Benchmark for Cs5AsP4S12 (P42/m)

Volume. Calculations give 29.64 Å³/atom with r2SCAN+rVV10. In the lab it is 30.63 Å³/atom (293 K, diffraction).